According to r²SCAN, B incorporated on the Si sublattice in wurtzite-stannite CdCu2SiSe4 (substituted fraction x = 1/4) has a unit-cell parameter a of 7.922 Å, a b of 6.763 Å, a c-axis lattice parameter of 6.533 Å, a mean dopant-site bond length (CN = 4) of 2.091 Å and a lattice volume change on a per-atom basis of -2.395 %. According to HSE, orthorhombic AlZn2NO2 (Cmc21, #36) has a unit-cell parameter a of 9.490 Å, a b of 5.545 Å, a c-axis lattice parameter of 5.172 Å, a density of 4.972 g/cm^3, a mean NN distance of 1.865 Å and a minimum atomic pair distance r_min of 1.815 Å. At the r²SCAN level, tetragonal NiNbGe (I4/mmm, #139) shows a unit-cell parameter a of 3.635 Å and a c-axis lattice parameter of 12.95 Å. According to r²SCAN, Cd incorporated on the Au sublattice in rhombohedral AuCs5As2 (R-3m, #166) (substituted fraction x = 1/4) has a unit-cell parameter a of 6.288 Å, a c-axis lattice parameter of 28.59 Å, a mean dopant-site bond length (CN = 2) of 2.525 Å and a lattice volume change on a per-atom basis of 1.359 %. According to r²SCAN, tetragonal Ti8N4O (P-4m2, #115) has a unit-cell parameter a of 4.191 Å and a c-axis lattice parameter of 8.515 Å. According to r²SCAN, tetragonal GaNi2Ti2 (P4/mbm, #127) has a unit-cell parameter a of 6.705 Å, a c-axis lattice parameter of 3.036 Å, a density of 6.883 g/cm^3, a mean NN distance of 2.474 Å and a minimum atomic pair distance r_min of 2.427 Å. According to GGA-PBEsol, monoclinic cesium uranyl tetrachloride (C2/m, #12) has a unit-cell parameter a of 11.87 Å, a b of 7.607 Å and a c-axis lattice parameter of 5.814 Å. When it is measured, a = 11.929, b = 7.704, c = 5.816 Å (X-ray diffraction, on the paper's own axes). According to r²SCAN, Ag incorporated on the Pt sublattice in tetragonal Al2CuPtRu2 (P4/mmm, #123) (substituted fraction x = 1/4) has a unit-cell parameter a of 3.034 Å, a c-axis lattice parameter of 8.805 Å, a mean dopant-site bond length (CN = 14) of 2.847 Å and a lattice volume change on a per-atom basis of 0.981 %. At the GGA-PBEsol level, UCu2Si2 (I4/mmm) shows a unit-cell parameter a of 3.898 Å and a c-axis lattice parameter of 9.944 Å. When it is measured, a = 3.984, c = 9.946 Å (ThCr2Si2 type). According to r²SCAN, O incorporated on the C sublattice (site 1 of 2) in monoclinic Nb2TaC3 (C2/m, #12) (substituted fraction x = 1/18) has a unit-cell parameter a of 5.483 Å, a b of 9.501 Å, a c-axis lattice parameter of 5.490 Å, a mean dopant-site bond length (CN = 6) of 2.375 Å and a lattice volume change on a per-atom basis of 0.309 %. According to HSE, CaC2-type barium dioxide has a unit-cell parameter a of 3.803 Å, a c-axis lattice parameter of 6.857 Å, a density of 5.670 g/cm^3, a mean NN distance of 1.877 Å and a minimum atomic pair distance r_min of 1.468 Å. In the lab, BaO2 (I4/mmm) shows a = 3.815, c = 6.851 Å (tetragonal CaC2 type, 298 K) and a density of 5.43 g/cm³ (tetragonal). At the r²SCAN level, rhombohedral Zn2PdMg4 (R-3m, #166) shows a unit-cell parameter a of 4.539 Å and a c-axis lattice parameter of 21.73 Å. At the HSE level, BaIn2O4 (P21/m) shows a unit-cell parameter a of 6.373 Å, a b of 4.349 Å, a c-axis lattice parameter of 8.076 Å, a density of 6.518 g/cm^3, a mean NN distance of 2.236 Å and a cell angle beta (conventional cell) of 101.2 degrees. At the r²SCAN level, Ga substituting for Au (site 3 of 3) in Au5Ag (P-6m2) (20% Ga) shows a unit-cell parameter a of 2.949 Å, a c-axis lattice parameter of 13.76 Å, a mean dopant-site bond length (CN = 12) of 2.839 Å and a lattice volume change on a per-atom basis of -1.228 %. According to r²SCAN, hexagonal Sc2MgN (P63/mmc, #194) has a unit-cell parameter a of 3.231 Å, a c-axis lattice parameter of 15.79 Å, a density of 2.983 g/cm^3, a mean NN distance of 2.474 Å and a minimum atomic pair distance r_min of 2.222 Å. According to GGA-PBEsol, hexagonal neptunium(III) iodide (P63/m, #176) (remark: not the ground state) has a unit-cell parameter a of 8.548 Å, a c-axis lattice parameter of 4.530 Å, a density of 7.158 g/cm^3, a mean NN distance of 3.206 Å and a minimum atomic pair distance r_min of 3.206 Å. In the lab, NpI3 (Cmcm) shows a density of 6.82 g/cm³ (298 K). According to r²SCAN, Ni incorporated on the Au sublattice in delta-SnAu (substituted fraction x = 1/16) has a unit-cell parameter a of 4.326 Å, a c-axis lattice parameter of 5.557 Å, a mean dopant-site bond length (CN = 8) of 2.703 Å and a lattice volume change on a per-atom basis of -2.125 %. At the r²SCAN+D3(BJ) level, trigonal ScTeI (P3m1, #156) shows a unit-cell parameter a of 4.108 Å and a c-axis lattice parameter of 6.832 Å. According to HSE, Rh incorporated on the Zn sublattice in zinc-blende ZnS (F-43m, #216) (6.25% Rh doping) has a unit-cell parameter a of 5.433 Å, a mean dopant-site bond length (CN = 4) of 2.393 Å and a lattice volume change on a per-atom basis of 0.413 %. According to GGA-PBEsol, Se incorporated on the S sublattice (site 1 of 3) in monoclinic BaSbGaS4 (P21/m, #11) (substituted fraction x = 1/16) has a unit-cell parameter a of 6.731 Å, a b of 6.682 Å, a c-axis lattice parameter of 8.426 Å, a mean shortest interatomic distance from the doping site of 2.335 Å and a lattice volume change on a per-atom basis of 0.357 %. At the HSE06+D3 level, P incorporated on the N sublattice (2-fold site) in monoclinic KN2O2SF5 (P21/m, #11) (substituted fraction x = 1/8) shows a unit-cell parameter a of 5.204 Å, a b of 5.557 Å, a c-axis lattice parameter of 10.88 Å, a mean shortest interatomic distance from the doping site of 1.702 Å and a lattice volume change on a per-atom basis of 5.032 %. According to r²SCAN, Si incorporated on the Al sublattice in rhombohedral Al3AgTi2 (R-3m, #166) (substituted fraction x = 1/12) has a unit-cell parameter a of 5.197 Å, a c-axis lattice parameter of 12.35 Å, a mean dopant-site bond length (CN = 6) of 2.570 Å and a lattice volume change on a per-atom basis of -1.182 %. At the r²SCAN level, Ta substituting for Zr (15-fold site) in Zr5Ge3 (P63/mcm) (1 in 20) shows a unit-cell parameter a of 8.067 Å, a c-axis lattice parameter of 5.600 Å, a mean dopant-site bond length (CN = 15) of 3.223 Å and a lattice volume change on a per-atom basis of -0.901 %. According to HSE, orthorhombic Au2RbPSe4 (I222, #23) has a unit-cell parameter a of 6.436 Å, a b of 8.527 Å, a c-axis lattice parameter of 9.013 Å, a density of 5.547 g/cm^3, a mean NN distance of 2.464 Å and a minimum atomic pair distance r_min of 2.233 Å.